Calculated properties

[PET-OMat-S (machine-learned potential)] MgZnSnGeN₄ in P1: bulk modulus = 134 GPa
[PET-MAD-S 1.6 (machine-learned potential)] ZrTiSiGe in P2₁/m: bulk modulus = 126 GPa
[PBEsol] Ca₂InN in Cmcm (remark: doubtful: differences from other cells or methods may come from unequal k-meshes, smearings or other settings): bulk modulus = 49 GPa
[rigid-ion Morse (force field)] Mg₂TiGeO₆ in R3: bulk modulus = 183 GPa
[SevenNet-0 (machine-learned potential)] SnHfGeSiO8 in P2: bulk modulus = 211 GPa
[PBE] Be5Zr in P6/mmm: bulk modulus = 127 GPa
[LDA] TaNbN₂ in Pmm2: bulk modulus = 367 GPa
[EAM (force field)] L12 PtNi₃ in Pm3̄m: bulk modulus = 211 GPa
[PBE+D3(BJ)] MoSeTe in P6₃mc: bulk modulus = 53 GPa
[PET-OMat-S (machine-learned potential)] NaCoF4 in Cmmm: bulk modulus = 50 GPa
[PBEsol] CaSn₃Te₄ in Pm3̄m: bulk modulus = 47 GPa
[SevenNet-l3i5 (machine-learned potential)] HfTiN2O in Cc: bulk modulus = 207 GPa
[rev-vdW-DF2] B1 PbS: bulk modulus = 52 GPa; vs expt.: bulk modulus = 51 GPa (alpha, rock salt (B1), angle-dispersive powder XRD in DAC)
[PBE] Ge₂SnN₄ in Cc: bulk modulus = 138 GPa
[Stillinger-Weber (force field)] Hg₂Zn₃TeS₂Se₂ in Pm: bulk modulus = 66 GPa
[PBEsol] Ba₂SnTiO₆ in P4/mmm: bulk modulus = 164 GPa